Calculated properties

With r2SCAN, we obtain for Ta₆Ba₃Si₄O₂₆ [P6̄2m, #189] a cell volume per atom of 14.0 A^3/atom. Measurements on Ta6Ba3Si4O26 (P-62m) find a volume of 13.98 Å³/atom (diffraction).
Calculations on In2HfF6 [P-3m1] with r2SCAN+rVV10 yield a cell volume per atom of 20.1 A^3/atom.
With r2SCAN, we obtain for CaLiN [Pnma, #62] a cell volume per atom of 14.1 A^3/atom.
Calculations on CrTlF₄ [C2/c, #15] with r2SCAN+U yield a cell volume per atom of 14.6 A^3/atom.
With r2SCAN, we obtain for Y₂BaF₈ [C2/m, #12] a cell volume per atom of 14.0 A^3/atom.
Calculations on Cd₄SeS₃ [R3m, #160] with r2SCAN+rVV10 yield a cell volume per atom of 25.8 A^3/atom.
Calculations on Ag₃AsSe₄ [I4̄2m, #121] with r2SCAN+rVV10 yield a cell volume per atom of 25.6 A^3/atom.
With r2SCAN+U+rVV10, we obtain for Mn₂Rb₃Br₇ [I4/mmm, #139] a cell volume per atom of 32.3 A^3/atom.
Calculations on Rh₂BaP₂ [I4/mmm, #139] with r2SCAN yield a cell volume per atom of 19.8 A^3/atom.
Calculations on Ta₂C [Pbcn, #60] with r2SCAN yield a cell volume per atom of 13.8 A^3/atom. Experimentally, Ta2C (P-3m1) has a volume of 13.77 Å³/atom (293 K, diffraction).
With r2SCAN+rVV10, we obtain for Ca₃As₂P [P6̄2m, #189] a cell volume per atom of 25.2 A^3/atom.
Calculations on CdCsBr₃ [P6₃/mmc, #194] with r2SCAN+rVV10 yield a cell volume per atom of 33.6 A^3/atom. As measured, CdCsBr3 (P63mc) has a volume of 34.87 Å³/atom (293 K, diffraction).